At the GGA-PBEsol level, the point defect Al_Ge in ordered WGe0.5Si1.5 [P21/m, monoclinic] (1 in 4) shows a density of states within about 0.4 eV of the Fermi level of 0.215 states/eV per atom.
At the DFT-LDA level, the point defect Ag_Cu⁰ in CuAgS6 [P-1, triclinic] (32-atom cell, from the pure elements) (remark: doubtful: it includes the strain energy of another functional's geometry) shows a formation energy of 0.28 eV.
According to r²SCAN, the (110) surface of Mg3Sc4Cu [P4/mmm] (11.5 Å film) has a surface energy of 1.21 J/m2.
At the DD-r2SCANH level, the point defect Se_Cl in ZrCl2I2 [P2/c, monoclinic] (1 in 12) (remark: doubtful) shows a calculated widest gap near the Fermi level of 2.291 eV.
At the HISS level, the point defect V_Y⁰ in YAsTe [P4/nmm, tetragonal] (48-atom cell) (remark: doubtful: the cells may differ in a second way, such as a distortion that only some of them made, so their differences needn't come from the stated change) shows a density of states within about 0.4 eV of the Fermi level of 0.276 states/eV per atom.
According to MACE-MPA-0 (machine-learned potential), the (100) face of Rh4WMg3 [I4/mmm, tetragonal] (6.5 Å film) has a surface energy of 1.58 J/m2.
At the HSE level, GaAuZr [F-43m, cubic] shows a bulk modulus of 129 GPa.
Measurements on Co3Ti (Pm-3m) find a volume of 11.80 Å³/atom (diffraction). At the EAM (force field) level, Co3Ti [I4/mmm, tetragonal] shows a volume of 12.6 Å³/atom.